DFT results

Compound; Space group; System; Method; Remark; Result; lab value
tetragonal InNi2Ti2; P4/mbm; -; OFR2; -; V/N 14.5 Å3/atom; -
tetragonal AgF4Li3Sr4Te4; I-42m; -1% strain applied along the [110] axis; GGA-PBEsol; -; electron effective mass m* 0.29 m₀; -
SrMn2O8; P-3m1; -; GGA-PBEsol; doubtful: it includes the strain energy of another functional's geometry; E_form -1.60 eV/atom; -
orthorhombic CsCuSe3U; Cmcm; -; SevenNet-l3i5 (machine-learned potential); -; V/N 30.2 Å3/atom; volume 29.22 Å³/atom (153 K, diffraction)
wurtzite MgTe; P63mc; -; GGA-PBEsol; -; V/N 33.4 Å3/atom; volume 33.00 Å³/atom (diffraction)
monoclinic CoGe2Ni7Si2; Pm; -; GGA-PBEsol; -; V/N 11.0 Å3/atom; -
PbCdSTe; R3m; at 0.5 GPa; HSE06 hybrid DFT; -; calculated direct band gap 1.172 eV; -
rhombohedral ordered MgS0.2Se0.2Te0.6; R3m; -1.2% strain applied along the [1-100] axis; r2SCAN meta-GGA; -; calculated direct band gap 2.211 eV; -